DFT results

Formula; Space group; System; Functional; Calculated band gap [eV]; observed
tetragonal Rb₂SbSeCl₅; I4mm; under +2.25% shear between [110] and [001]; TPSSh; 1.09; -
HgI; I4/mmm; at 2 GPa; PBEsol+D3(BJ); 1.08; HgI (I4/mmm): band gap = 2.37 eV (at 300 K, by optical absorption, on a single crystal)
monoclinic Co-Pt-Mn compound Co₄Pt₃Mn₂; C2/m; under biaxial strain of -1.2% in the (001) plane; HSE06 hybrid DFT; 0.00; -
orthorhombic Al₂OTeCl₂; Pmmn; under 1 GPa pressure; HSE06 hybrid DFT; 0.00; -
tetragonal TiPd₄Ge₃ (titanium palladium germanide); I4/mmm; -; BEEF-vdW; 0.00; -
rhombohedral COS; R3m; under biaxial strain of +2% in the (101̄0) plane; TASK; 6.10; -
rhombohedral KNa₂YCl₆ (potassium sodium yttrium chloride); R3; under biaxial strain of +3% in the (0001) plane; MN12-SX; 5.96; -
Nb5WCo4; P4/mmm; +1.5% uniaxial strain along [001], other dimensions held; HSE06 hybrid DFT; 0.00; -
CuGeO3; R3c; -; TM; 0.00; CuGeO3 (Pmma): optical gap = 3.5 eV (roughly, at an unstated temperature, from the absorption edge)
tetragonal PtLaPO; P4/nmm; -; HSE06 hybrid DFT; 0.00; -
Cs2SnF6; Fm-3m; -; HSE06@PBE; 8.13; -
NbMo3Se6Te2; Cm; -; r²SCAN+D3(BJ); 0.00; -
ScAl4B3N8; P3m1; -; vdW-DF2; 0.00; -
monoclinic BaLi₂SiSTeSe₂; Cm; -; HSE06 hybrid DFT; 2.52; -
rhombohedral La₅Sc₃Sb₈ (lanthanum scandium antimonide); R3̄m; lattice parameters set to La₅Y₃Sb₈ values; HSE06 hybrid DFT; 0.00; -
rhombohedral KBiHf₂O₆ (potassium bismuth hafnium oxide); R3; -; HSE12s; 5.18; -
triclinic CrPtF₆ (chromium platinum fluoride); P1̄; ferromagnetic (010) sheets with alternating magnetization; HISS; 4.22; -
tetragonal Nb₄MoGe₃ (niobium molybdenum germanide); I4/mcm; -; HSE06 hybrid DFT; 0.00; -
UAsTe; P4/nmm; +4.5% biaxial strain in the (001) plane, other dimensions held; MS0; 0.00; unstrained UAsTe (UGeTe type, I4/mmm): band gap = 0 eV (metallic, no gap)
orthorhombic Ge₂SnSiO₈; Pmmm; -; TPSS; 1.84; -
BaSrGeS4; P21/m; -1.6% uniaxial strain along [100]; LAK; 3.33; -
hexagonal Ti₂NbRuN₄ (titanium niobium ruthenium nitride); P6̄m2; -; HSE03; 0.00; -
trigonal Sr₃Ta₂TiO₉ (strontium tantalum titanium oxide); P3̄m1; -; LDA (VWN); 0.00; -
rhombohedral Ru-Al compound Ru₆Al; R3̄; -; DFT (PBEsol); 0.00; -